Calculations on Mg substituting for Be in BeCdSe2 (space group I-42d) (1 in 8) with HSE06 yield a computed maximum bandgap in the neighbourhood of the Fermi energy of 2.716 eV and a computed energy gap between occupied and unoccupied states of 2.716 eV.
Calculations on a neutral selenium vacancy in a sheet of PtPd$_2$Te$_3$Se$_3$ (36-atom cell) with HSE12 yield a computed maximum bandgap in the neighbourhood of the Fermi energy of 0.648 eV and a computed energy gap between occupied and unoccupied states of 0.648 eV.
Calculations on Lu substituting for Ti in ilmenite NiTiO3 (space group R-3) (1 in 8) with MN15 (remark: not the ground state) yield a computed maximum bandgap in the neighbourhood of the Fermi energy of 3.283 eV, a computed energy gap between occupied and unoccupied states of 0.000 eV, a total spin moment m$_s$ of the cell of 15 μ_B and a largest single-site spin moment (m$_{max}$) of 1.669 μ_B.
Calculations on MgCuP (space group F$\bar{4}$3m, no. 216) with SCAN yield a computed maximum bandgap in the neighbourhood of the Fermi energy of 1.164 eV and a computed energy gap between occupied and unoccupied states of 1.164 eV.
In the lab, undoped AlN (adamantine, P63mc) shows a band gap of 6.2 eV (300 K). With HSE06, we obtain for a tellurium dopant on an aluminum site in rock-salt AlN (1 in 27) a computed maximum bandgap in the neighbourhood of the Fermi energy of 3.776 eV and a computed energy gap between occupied and unoccupied states of 0.000 eV.
With HISS, we obtain for a scandium dopant on a strontium site in SrH$_2$O$_2$ (space group Pnma, no. 62) (1 in 8) a computed maximum bandgap in the neighbourhood of the Fermi energy of 4.871 eV, a computed energy gap between occupied and unoccupied states of 0.750 eV, a total spin moment m$_s$ of the cell of 1 μ_B and a largest single-site spin moment (m$_{max}$) of 0.024 μ_B.
With DD-r2SCANH, we obtain for K$_2$SrSnBr$_6$ (space group R3, no. 146) a computed maximum bandgap in the neighbourhood of the Fermi energy of 5.641 eV and a computed energy gap between occupied and unoccupied states of 5.641 eV.
Calculations on a neutral tellurium vacancy (site 1 of 8) in Cd$_3$Zn$_5$Te$_8$ (space group R3m, no. 160) (48-atom cell) with HISS yield a computed maximum bandgap in the neighbourhood of the Fermi energy of 2.021 eV and a computed energy gap between occupied and unoccupied states of 2.021 eV.
With HSE06, we obtain for a neutral yttrium vacancy in YGaSe$_2$ (space group R$\bar{3}$m, no. 166) (28-atom cell) (remark: doubtful: the k-mesh, or the interpolation on it, may be too coarse) a computed maximum bandgap in the neighbourhood of the Fermi energy of 1.012 eV.
With HSE06, we obtain for a nitrogen dopant on a germanium site in GeSi$_{11}$ (space group R3, no. 146) (1 in 4) a computed maximum bandgap in the neighbourhood of the Fermi energy of 0.401 eV and a computed energy gap between occupied and unoccupied states of 0.000 eV.
Calculations on a neutral Sn-on-Cl antisite in RbSnCl3 (space group R-3) (30-atom cell) with LDA yield a computed maximum bandgap in the neighbourhood of the Fermi energy of 1.765 eV and a computed energy gap between occupied and unoccupied states of 0.188 eV.
With GGA-PBEsol, we obtain for an indium dopant on a cadmium site (site 2 of 2) in BeCd$_3$O$_4$ (space group Pmn2$_1$, no. 31) (1 in 12) a computed maximum bandgap in the neighbourhood of the Fermi energy of 0.307 eV and a computed energy gap between occupied and unoccupied states of 0.000 eV.
Measurements on undoped MgSiAs2 (I-42d) find a band gap of 1.83 eV. Calculations on a bismuth dopant on a magnesium site in chalcopyrite MgSiAs$_2$ (space group I$\bar{4}$2d, no. 122) (1 in 16) with HSE06 yield a computed maximum bandgap in the neighbourhood of the Fermi energy of 0.951 eV and a computed energy gap between occupied and unoccupied states of 0.000 eV.
With HSE06, we obtain for a neutral selenium vacancy in BaCu$_2$GeS$_3$Se (space group P1, no. 1) (32-atom cell) a computed maximum bandgap in the neighbourhood of the Fermi energy of 1.910 eV and a computed energy gap between occupied and unoccupied states of 1.910 eV.
With HSE06, we obtain for a cesium dopant on a potassium site (site 2 of 2) in K$_2$Li$_4$AsSb (space group Pmm2, no. 25) (1 in 8) a computed maximum bandgap in the neighbourhood of the Fermi energy of 1.237 eV and a computed energy gap between occupied and unoccupied states of 1.237 eV.
With HSE06, we obtain for an arsenic dopant on a sulfur site in a sheet of HfSn$_2$S$_2$Se$_4$ (1 in 6) a computed maximum bandgap in the neighbourhood of the Fermi energy of 0.971 eV and a computed energy gap between occupied and unoccupied states of 0.000 eV.
Calculations on a copper dopant on a lead site in Pb$_3$Ga$_3$Ge$_2$SbO$_{14}$ (space group P321, no. 150) (1 in 6) with DD-r2SCANH (remark: doubtful) yield a computed maximum bandgap in the neighbourhood of the Fermi energy of 4.029 eV.
Calculations on a tin dopant on a bismuth site in SrZnBiF (space group P4/nmm, no. 129) (1 in 8) with HSE06 yield a computed maximum bandgap in the neighbourhood of the Fermi energy of 0.236 eV and a computed energy gap between occupied and unoccupied states of 0.000 eV.
With M05-2X, we obtain for a mercury dopant on an aluminum site in SrGaAlS$_4$ (space group P4/nbm, no. 125) (1 in 4) a computed maximum bandgap in the neighbourhood of the Fermi energy of 3.956 eV, a computed energy gap between occupied and unoccupied states of 0.000 eV, a total spin moment m$_s$ of the cell of 1 μ_B and a largest single-site spin moment (m$_{max}$) of 0.153 μ_B.
Calculations on Co substituting for Tl (site 1 of 2) in RbScTl2Cl6 (space group R3) (1 in 6) with HSE06 yield a computed maximum bandgap in the neighbourhood of the Fermi energy of 2.382 eV, a computed energy gap between occupied and unoccupied states of 2.382 eV, a total spin moment m$_s$ of the cell of 2 μ_B and a largest single-site spin moment (m$_{max}$) of 1.919 μ_B.
With HSE12, we obtain for RbMg4Sb3 (space group R-3m) a computed maximum bandgap in the neighbourhood of the Fermi energy of 1.396 eV and a computed energy gap between occupied and unoccupied states of 1.396 eV.
Calculations on NaBiZr$_2$O$_6$ (space group R3, no. 146) with r2SCAN+rVV10 yield a computed maximum bandgap in the neighbourhood of the Fermi energy of 3.588 eV and a computed energy gap between occupied and unoccupied states of 3.588 eV.
Calculations on a neutral magnesium-on-cadmium antisite (site 5 of 6) in MgCd$_6$Se$_6$Te (space group R3m, no. 160) (42-atom cell) with LDA yield a computed maximum bandgap in the neighbourhood of the Fermi energy of 0.332 eV and a computed energy gap between occupied and unoccupied states of 0.332 eV.
With DD-PBE0, we obtain for a boron dopant on an aluminum site in GaAlSb$_2$ (space group I$\bar{4}$2d, no. 122) (1 in 10) a computed maximum bandgap in the neighbourhood of the Fermi energy of 1.044 eV and a computed energy gap between occupied and unoccupied states of 1.044 eV.
Calculations on a neutral oxygen vacancy (site 3 of 3) in Li$_2$MnTeO$_6$ (space group C2, no. 5) (30-atom cell) with DD-PBE0 yield a computed maximum bandgap in the neighbourhood of the Fermi energy of 2.525 eV, a computed energy gap between occupied and unoccupied states of 2.525 eV, a total spin moment m$_s$ of the cell of 9 μ_B and a largest single-site spin moment (m$_{max}$) of 2.712 μ_B.
In the lab, undoped Bi2Se2Te (alloy, R-3m) shows a band gap of 0.25 eV (ARPES at 10-80 K). Calculations on S substituting for Te in skippenite (Bi2Se2Te) (space group R-3m) (1 in 7) with HSE06+D3(BJ) yield a computed maximum bandgap in the neighbourhood of the Fermi energy of 1.011 eV and a computed energy gap between occupied and unoccupied states of 1.011 eV.
Calculations on S substituting for O (next to 1 Ge and 1 Hf) in Sr3HfGe2O9 (space group P-3m1) (1 in 27) with r²SCAN yield a computed maximum bandgap in the neighbourhood of the Fermi energy of 2.713 eV and a computed energy gap between occupied and unoccupied states of 2.713 eV.
With HSE06, we obtain for an aluminum dopant on a germanium site (next to 3 S and 3 Te) in SnGe$_2$STe$_2$ (space group P3m1, no. 156) (1 in 8) a computed maximum bandgap in the neighbourhood of the Fermi energy of 0.664 eV and a computed energy gap between occupied and unoccupied states of 0.000 eV.
Calculations on a lead dopant on a sodium site (site 1 of 2) in Na$_2$AcYSe$_4$ (space group P2/m, no. 10) (1 in 8) with r²SCAN yield a computed maximum bandgap in the neighbourhood of the Fermi energy of 2.369 eV and a computed energy gap between occupied and unoccupied states of 0.000 eV.
Calculations on a chlorine dopant on a tellurium site (site 4 of 4) in Pb$_7$SSe$_2$Te$_4$ (space group P1, no. 1) (1 in 8) with r²SCAN yield a computed maximum bandgap in the neighbourhood of the Fermi energy of 0.608 eV and a computed energy gap between occupied and unoccupied states of 0.000 eV.
Calculations on a neutral bismuth vacancy (site 4 of 4) in GeBi$_4$S$_7$ (space group Cm, no. 8) (36-atom cell) with M06-SX (remark: doubtful) yield a computed maximum bandgap in the neighbourhood of the Fermi energy of 0.999 eV.
Calculations on a neutral Hg-on-Zn antisite in MgHg2ZnTe4 (space group R3m) (32-atom cell) with HSEsol yield a computed maximum bandgap in the neighbourhood of the Fermi energy of 0.597 eV and a computed energy gap between occupied and unoccupied states of 0.597 eV.